Calculated properties

Calculations on Ca4Hf3RuO12 [P4/mmm] with GGA-PBEsol yield an E_f of -3.0 eV atom⁻¹.
Calculations on TaCoCu4 [F-43m] with SevenNet-l3i5 (machine-learned potential) yield a V/N of 13 A^3/atom.
With r²SCAN, we obtain for Ti3NbAl8 [Cm] (+2% [010] uniaxial strain) a first-shell Ti bond distance (max.) of 3.008 angstrom and a mean strain normal to the load axis of -0.498 %.
Experimentally, unstrained Co2C (Pnnm) has a volume of 9.38 Å³/atom (diffraction). Calculations on Co2C (dicobalt carbide) [Pnnm] (-2.25% [100] uniaxial strain) with r²SCAN yield a V/N of 9 A^3/atom.
Calculations on MnNi2As [P4/mmm] with vdW-DF yield a D(E) averaged from about 0.4 eV below to about 0.4 eV above EF of 0.624 states/eV per atom and a maximum local spin moment of 3.048 Bohr magnetons.
With DD-PBE0, we obtain for Ga2Se2Te [I4_1md] (biaxially strained by -1% in the (100) plane) a calculated band gap of 2.5 eV.
With r²SCAN-L, we obtain for W3N [P6322] a D(E) averaged from about 0.2 eV below to about 0.2 eV above EF of 0.515 states/eV per atom.
With GGA-PBEsol, we obtain for Pb2ZnSSe2 [I4mm] an E_f of -0.4 eV atom⁻¹.